{"compound": "MnTcO₃", "space_group": "Pnma", "method": "r²SCAN+U", "calculated E_gap [eV]": 0.9}
{"compound": "GaAlSe₃", "space_group": "Cc", "method": "r²SCAN+rVV10", "elastic shear modulus [GPa]": 25, "Young's modulus of elasticity [GPa]": 61}
{"compound": "TlLaTeSe", "space_group": "F-43m", "method": "r²SCAN+rVV10", "V/N [Å^3/atom]": 34}
{"compound": "DyMg4Cd3", "space_group": "R-3m", "method": "r2SCAN", "D_calc [g cm⁻³]": 5.45, "decomposition energy ΔEd (compound minus competing phases) [meV/atom]": 91, "N(EF) [per eV per atom]": 0.51}
{"compound": "Zn₂CrSe₃", "space_group": "Imm2", "method": "r2SCAN", "D_calc [g cm⁻³]": 4.99, "decomposition energy ΔEd (compound minus competing phases) [meV/atom]": 120, "cohesive energy per atom [eV/atom]": 3.03, "N(EF) [per eV per atom]": 0.44}
{"compound": "ScZr₇Ru", "space_group": "P1", "system": "spin polarisation off", "method": "r2SCAN", "formation energy from the elements [eV/atom]": -0.1}
{"compound": "BaSn₂O₅", "space_group": "Pbam", "method": "HSE06", "net spin moment [Bohr magnetons per atom]": 0.0}
{"compound": "Ba3LaZr2Ti2N8", "space_group": "Cm", "method": "r2SCAN", "net spin moment [Bohr magnetons per atom]": 0.0}
{"compound": "Sc₂Be₃Zn", "space_group": "P6₃/mmc", "method": "r2SCAN", "formation energy from the elements [eV/atom]": -0.2}
{"compound": "LaSiAsP₂", "space_group": "Pna2₁", "system": "(120) facet", "method": "r2SCAN", "surface energy γ [J/m²]": 0.7}
{"compound": "NbMo₂", "space_group": "I4/mmm", "method": "r2SCAN", "D_calc [g cm⁻³]": 9.63, "decomposition energy ΔEd (compound minus competing phases) [meV/atom]": -4, "cohesive energy per atom [eV/atom]": 5.99, "N(EF) [per eV per atom]": 0.45}
{"compound": "GeSi₅", "space_group": "Pbam", "method": "r2SCAN", "D_calc [g cm⁻³]": 2.79, "decomposition energy ΔEd (compound minus competing phases) [meV/atom]": 38, "cohesive energy per atom [eV/atom]": 4.50}
{"compound": "WP", "space_group": "I41md", "system": "(110) surface", "method": "r2SCAN", "surface energy γ [J/m²]": 1.8}
{"compound": "Cs2AgIn2GaTe6", "space_group": "C2/c", "method": "r2SCAN", "D_calc [g cm⁻³]": 5.01, "decomposition energy ΔEd (compound minus competing phases) [meV/atom]": -3, "cohesive energy per atom [eV/atom]": 2.87}
{"compound": "SrHgSiS4", "space_group": "Pnn2", "method": "r²SCAN+rVV10", "minimum optical phonon frequency at q = 0 [1/cm]": 25, "ω_max(Γ) with LO–TO splitting [1/cm]": 574, "average frequency ω_avg of the polar lattice vibrations [1/cm]": 46}
{"compound": "Lu3HfV3OsB16", "space_group": "Pm", "method": "HSE06", "V/N [Å^3/atom]": 10}
{"compound": "MoC6", "space_group": "R-3m", "system": "no spin", "method": "r2SCAN", "formation energy from the elements [eV/atom]": 0.9}
{"compound": "BaMnFeF₇", "space_group": "P2₁/c", "method": "r²SCAN+U", "net spin moment [Bohr magnetons per atom]": 0.0}
{"compound": "Ti₃O₄F", "space_group": "Immm", "method": "r²SCAN, for the best-conducting or the mean polarisation", "lowest plasmon energy for the most conductive or the average polarisation [eV]": 2.79}
{"compound": "Zr₃N₄", "space_group": "Fd-3m", "method": "r2SCAN", "V/N [Å^3/atom]": 14, "experimental value": "Zr3N4 (I-43d): volume = 10.94 Å³/atom (diffraction)"}
{"compound": "ordered ScCd₀.₅Zn₀.₅", "space_group": "Fm-3m", "method": "r2SCAN", "calculated E_gap [eV]": 0.0}
{"compound": "KCuO₂", "space_group": "Cmcm", "method": "r²SCAN+U", "V/N [Å^3/atom]": 20, "experimental value": "volume = 17.33 Å³/atom (diffraction)"}
{"compound": "ScCoC₂", "space_group": "P4/nmm", "method": "r2SCAN", "formation energy from the elements [eV/atom]": -0.3}
{"compound": "ErGaO₃", "space_group": "Pnma", "method": "r2SCAN", "Fröhlich coupling constant for electrons": 1.71, "large-polaron binding energy Ep (electrons) [meV]": 125.1, "mp* (large electron polaron) [mₑ]": 0.594, "Fröhlich αh": 4.25, "Fröhlich polaron binding energy for holes [meV]": 326.3, "average LO phonon energy [meV]": 72}
{"compound": "Sc₃ZnB₄", "space_group": "Pmmm", "system": "spin-orbit: if heavy", "method": "r2SCAN", "ρph(300 K) along the best-conducting direction (r2SCAN, SOC-corrected where applicable) [μΩ-cm]": 16.25, "resistivity anisotropy ρ_max/ρ_min (r2SCAN, with any spin-orbit correction)": 3.78, "phonon contribution to the resistivity at 77 K from Ziman's formula with the r2SCAN functional and any spin-orbit coupling (SOC) correction [μΩ-cm]": 2.05, "phonon-limited temperature coefficient of resistivity α (300 K) [% per K]": 0.452, "electron transport relaxation time τtr at 300 K (Drude model, r2SCAN, incl. any SOC correction) [fs]": 13.6, "plasma frequency ωp (r²SCAN, with any spin-orbit correction) [eV]": 4.05}
{"compound": "In2SbP", "space_group": "I-42d", "method": "r²SCAN's bands fitted to HSE06's (with spin-orbit coupling)", "HSE06 band gap of the underlying bands, including spin–orbit coupling [eV]": 0.69}
{"compound": "Li₂ZnTe₂", "space_group": "Fdd2", "method": "r²SCAN+rVV10", "V/N [Å^3/atom]": 25}
{"compound": "Ag₂Au₂SiSe₄", "space_group": "C2", "method": "HSE06", "calculated Eg (direct) [eV]": 1.78}
{"compound": "AgAlSi₂P₄", "space_group": "Pmn2₁", "method": "HSE06+D3", "net spin moment [Bohr magnetons per atom]": 0.0}
{"compound": "NbS₂", "space_group": "C2/m", "method": "rev-vdW-DF2", "D_calc [g cm⁻³]": 4.56, "decomposition energy ΔEd (compound minus competing phases) [meV/atom]": 31, "N(EF) [per eV per atom]": 0.39, "experimental value": "NbS2 (rhombohedral, R3m): density = 4.4 g/cm³ (298 K)"}
{"compound": "Sc₃Nb₄C₃N₄", "space_group": "R-3m", "system": "spin-orbit: if heavy", "method": "r²SCAN with the coupling to phonons", "r2SCAN electronic specific heat coefficient γ, including any spin-orbit correction [mJ/(mol K²)]": 15.74}
{"compound": "CsTlGe₂Te₄", "space_group": "P2₁/c", "system": "(110) facet", "method": "r²SCAN+rVV10", "VBM depth below vacuum [eV]": 4.1}